| Formula | Space group | System | expt. | Functional | Result |
|---|---|---|---|---|---|
| In2PAs | P3m1 | -1% uniaxial strain along [0001] | - | DFT (PBEsol) | a 4.231 angstrom; cell parameter along the c axis 6.868 angstrom; ρ 5.233 g cm⁻³; avg. NN distance rNN 2.565 angstrom; shortest In nearest-neighbour distance 2.544 angstrom; maximum distance from In to its first-shell neighbors 2.626 angstrom |
| ZnSiN₂ | P3m1 | - | - | DFT-LDA | elastic tensor component C13 98.06 GPa; elastic tensor component C33 435.6 GPa; elastic tensor component C44 78.74 GPa; ν_VRH 0.279; aggregate compressional wave velocity VP 8.163 km/s; isotropic aggregate VS 4.521 km/s |
| AlNO₄ | P3₁21 | - | - | SevenNet-0 (machine-learned potential) | incompressibility 61 GPa |
| Al₄Sb₃As | P4̄3m | - | - | DFT (PBEsol) | mean atomic volume 27.5 Å³/atom |
| SrNi2Ge2 | I4/mmm | - | - | CHGNet 0.3.0 (machine-learned potential) | mean atomic volume 17.8 Å³/atom |
| SnZnTe₂ | P6₃mc | - | - | DFT (PBE) | electron effective mass m* 0.35 m_0 |
| CoAl₂O₄ | Fd3̄m | ε_biax = +2.4% in the (001) plane | CoAl2O4 (Fd-3m): band gap 3.9 eV (powder, nanostructure, diffuse reflectance) | DFT (PBE) | calculated smallest valence-to-conduction band gap at the same k-point 1.362 eV |
| MgCuPCl | P4/mmm | - | - | DFT (PBE) | mean atomic volume 17.8 Å³/atom |
| layered α-LiAlO₂ | - | - | - | HSE06@PBE | calculated band gap 8.70 eV |
| body-centered cubic Ta | - | - | longitudinal speed of sound 4159 m/s (293 K), transverse speed of sound 2.03 km/s, Debye temperature 246 K | PET-OMAD-S (machine-learned potential) | aggregate compressional wave velocity VP 3.528 km/s; isotropic aggregate VS 1.230 km/s; θD^el 159.9 K |
| LiNi₃Cu₃Sn | Amm2 | ε_biax = -1.6% in the (100) plane | - | DFT-LDA | N(E) within ~0.2 eV of EF 0.451 states/eV per atom; E_strain 5.748 meV per atom; mean in-plane stress (negative in compression) -5.265 GPa |
| TiHf₂NbO₈ | Cmmm | ε_biax = +2.4% in the (001) plane | - | MACE-MPA-0 (machine-learned potential) | E_strain 11.90 meV per atom; mean in-plane stress (negative in compression) 6.540 GPa |
| K₂TaSbO₆ | Fm3̄m | - | - | SevenNet-l3i5 (machine-learned potential) | E_f -2.12 eV atom⁻¹ |
| rock salt InN | Fm3̄m | -1.6% [001] uniaxial strain | unstrained InN (P63mc): volume 15.39 Å³/atom (diffraction) | DFT (PBE) | mean atomic volume 13.0 Å³/atom |
| CdHgTe₂ | P4̄m2 | - | - | DFT (PBE) | mean atomic volume 36.5 Å³/atom |
| ZrN | P63/mmc | -1.6% biaxial strain in the (0001) plane | unstrained ZrN (rocksalt, Fm-3m): density 7.3 g/cm³ (X-ray density) | DFT (PBEsol) | a 3.115 angstrom; cell parameter along the c axis 5.487 angstrom; ρ 7.581 g cm⁻³; avg. NN distance rNN 2.262 angstrom; shortest Zr nearest-neighbour distance 2.262 angstrom; maximum distance from Zr to its first-shell neighbors 2.262 angstrom |